First-principles data

Within r2SCAN meta-GGA, Ir1 Mn2 Rh1 in P4/mmm is found to have a volume of 13.6 Å³/atom.

Within r2SCAN+rVV10, Mg3 P2 Se2 Sn1 in Pmn21 is found to have a volume of 25.7 Å³/atom.

Within r2SCAN+U, Ir1 Mn1 O6 Ti1 in Pmn21 is found to have a volume of 10.3 Å³/atom.

Bi2 Te5 V1 in P-1 was studied in r2SCAN+rVV10, where its volume equals 32.5 Å³/atom.

Fr2RbSb in F-43m was studied in r2SCAN+rVV10, where its volume equals 47.4 Å³/atom.

Within r2SCAN+U, Fe1 Mn1 O6 Ru1 in P312 is found to have a volume of 10.0 Å³/atom.

O5 Pt1 Sn3 in P21/c was studied in r2SCAN+rVV10, where its volume equals 13.3 Å³/atom.

BaGa3SbO5 in Cm was studied in r2SCAN meta-GGA, where its volume equals 18.3 Å³/atom.

Ge3 Pt3 Y2 in Im-3m was studied in r2SCAN meta-GGA, where its volume equals 19.8 Å³/atom.

Within r2SCAN+rVV10, F2 Ge2 S3 in C2221 is found to have a volume of 20.2 Å³/atom.

Within HSE06 hybrid DFT, strontium tetraborate in P21212 is found to have a volume of 8.3 Å³/atom. Experimentally, SrB4O7 (Pmn21) has a volume of 8.42 Å³/atom (diffraction).

Within r2SCAN+rVV10, vanadium pentoxide in I-42d is found to have a volume of 13.2 Å³/atom. Measurements on V2O5 (Pmmn) find a volume of 12.65 Å³/atom (diffraction).

Within r2SCAN meta-GGA, Fe1 Nb1 Rh2 in I4/mmm is found to have a volume of 14.4 Å³/atom.

Within r2SCAN meta-GGA, Rb4KBaMg8Ga8(NO)F48·2H2O in P1 is found to have a volume of 13.8 Å³/atom.

Mg2Sc2O5 in P21/c was studied in r2SCAN meta-GGA, where its volume equals 10.3 Å³/atom.

Ir1 O3 V1 in P-31m was studied in r2SCAN+U, where its volume equals 10.4 Å³/atom.